hexagonal Ga2S3, point defect Sb_S (site 1 of 3), site fraction 1/18 by PET-OMat-S+D3(BJ) (machine-learned potential) → substitution energy 2.3 eV
monoclinic hafnium platinum germanide Hf2PtGe2 in #12 by BEEF-vdW → near-Fermi-level density of states (DOS, window half-width ≈ 0.2 eV) 0.420 states/eV per atom
C15 TiCo2 in Fd-3m, Cu substituting for Co, 1 in 16 by HISS → near-Fermi-level density of states (DOS, window half-width ≈ 0.4 eV) 0.746 states/eV per atom
monoclinic La8RuIrPt2 intermetallic in #10, point defect Ir_Pt^{×}, supercell of 24 atoms by HSE → near-Fermi-level density of states (DOS, window half-width ≈ 0.4 eV) 0.753 states/eV per atom
trigonal CoCu2Al3 intermetallic in #156, (11-20) surface, film thickness 4.1 Å by EAM (force field) → surface energy γ 1.5 J/m²
Rb2PdBr4Cl2 in I4/mmm by HSE → computed largest gap near EF 1.362 eV, computed energy gap between occupied and unoccupied states 1.362 eV
tetragonal RuRhNiAl3 intermetallic in #99, point defect Ge_Al (next to 6 Al, 4 Ni and 4 Ru), site fraction 1/12 by r²SCAN → substitution energy 1.0 eV
ullmannite-type IrBiTe, point defect Va_Ir^{×}, supercell of 48 atoms by DFT-LDA → computed energy gap between occupied and unoccupied states 0.000 eV
tetragonal yttrium vanadium selenide YVSe4 in #88 by TM → V/N 25 A^3/atom
ZrTe3 in P21/m, sheet, 3 layers by DFT-LDA → near-Fermi-level density of states (DOS, window half-width ≈ 0.2 eV) 0.303 states/eV per atom
orthorhombic V3Rh5 intermetallic in #38, point defect Va_Rh^{×} (site 3 of 3), supercell of 32 atoms by OFR2 → near-Fermi-level density of states (DOS, window half-width ≈ 0.4 eV) 1.057 states/eV per atom
hexagonal Sc3Co2In4 intermetallic in #174, point defect Mn_Co (6-fold site), site fraction 1/6 by GGA-PBEsol → substitution energy 0.8 eV
NbMo2Al8, (100) film, about 14 Å thick (on the ordered crystal's own axes) by r²SCAN → near-Fermi-level density of states (DOS, window half-width ≈ 0.2 eV) 0.350 states/eV per atom
Ba2LaRuO6 in P-1, Sc substituting for Ba, 1 in 6 by LC-ωPBE (remark: not the ground state; doubtful) → computed largest gap near EF 6.364 eV
tetragonal Nb2Sn intermetallic in #139, (001) surface, film thickness 18.1 Å by r²SCAN+SOC → near-Fermi-level density of states (DOS, window half-width ≈ 0.2 eV) 0.800 states/eV per atom
La6PS5 in C2/m by HSE → near-Fermi-level density of states (DOS, window half-width ≈ 0.4 eV) 0.401 states/eV per atom
orthorhombic TiCo5 intermetallic in #65 by MACE-MPA-0 (machine-learned potential) → V/N 12 A^3/atom
Ca2Zn3Al in Cm by MACE-MPA-0 (machine-learned potential) → V/N 22 A^3/atom
YAgPd6O8 in Pm-3, F substituting for O, 1 in 16 by DFT-LDA (remark: doubtful: it includes the strain energy of another functional's geometry) → substitution energy 0.4 eV
fluorite-type CoSi2 by SOGGA11 → isotropic Poisson ratio (VRH) 0.337, polycrystalline longitudinal sound velocity 7.000 km s⁻¹, speed of sound (shear waves, polycrystal) 3.467 km s⁻¹, ΘD (elastic) 491.7 K [observed: Debye temperature = 510 K]
tetragonal magnesium silver titanium sulfide MgAg2TiS4(100) surface in #82, film thickness 14.1 Å by HSE → mean NN distance 2.332 angstrom, vertical distance between the film's topmost and bottommost nuclei 14.48 angstrom, shortest interatomic distance d_min 2.168 angstrom
V2O5 in P21/c by HSE06+D3(BJ) → computed band gap 3.6 eV [observed: V2O5 (orthorhombic layered (Pmmn)): optical gap = 2.3 eV (single crystal, 300 K, transmission EELS)]
Pt5Ni4 intermetallic, (001) slab, ~8 Å thick ({210} of the parent cubic lattice) by DFT-LDA → near-Fermi-level density of states (DOS, window half-width ≈ 0.2 eV) 1.824 states/eV per atom, spin polarization near the Fermi level -37.27 %, highest spin moment of any atom 0.658 μB
YPd6Cu6 in C2/m, In substituting for Pd (site 3 of 3), 1 in 12 by GGA-PBEsol → near-Fermi-level density of states (DOS, window half-width ≈ 0.4 eV) 0.371 states/eV per atom